Within r2SCAN+rVV10, monoclinic MoReTe4 (C2/m) (under uniaxial strain of +2.4% in the [010] direction) is found to have a DOS within ~0.4 eV of E_F of 0.404 states/eV per atom.
Within SevenNet-0 (machine-learned potential), tetragonal BaMnPAs (I4/mmm) (remark: without LO-TO splitting) is found to have a highest-frequency Γ mode without LO–TO splitting of 312 cm⁻¹.
InGa2Bi3 (P3m1) was studied in GGA-PBE, where its length of lattice vector a equals 4.644 Å, its lattice parameter c equals 11.45 Å, its D_calc equals 6.839 g/cm³, its avg. NN distance r_NN equals 2.818 Å, its minimum first-shell coordination distance d_min of Bi equals 2.788 Å and its maximum first-shell Bi–neighbour separation r_max equals 2.954 Å.
rhombohedral nickel monoaluminide (R-3m) ((0001) biaxial strain, ε = +0.8%) was studied in EAM (force field), where its V/N equals 12.4 Å3/atom. As measured, unstrained NiAl (Pm-3m) has a volume of 11.96 Å³/atom (diffraction).
tetragonal K2SnGeCl6 (P4/mmm) (under 2 GPa) was studied in GGA-PBEsol, where its length of lattice vector a equals 5.220 Å, its lattice parameter c equals 10.43 Å, its D_calc equals 2.817 g/cm³, its avg. NN distance r_NN equals 2.772 Å, its minimum first-shell coordination distance d_min of Cl equals 2.515 Å and its maximum first-shell Cl–neighbour separation r_max equals 2.701 Å.
Within GGA-PBE, GeSn5N8 (Pm) (+3% shear strain between [001] and [010]) is found to have a calculated band-gap energy of 0.19 eV.
Hf3S5Se (P3m1) was studied in PET-OMAD-S+D3(BJ) (machine-learned potential) (remark: without LO-TO splitting), where its highest-frequency Γ mode without LO–TO splitting equals 334 cm⁻¹.
Within PET-MAD-S 1.6 (machine-learned potential), rhombohedral Sn5Ge2Si3 (R3m) (under uniaxial strain of +3% in the [0001] direction) is found to have a ΔE vs. the undeformed cell of 7.106 meV per atom and an applied uniaxial stress (σ > 0 for tension) of 2.629 GPa.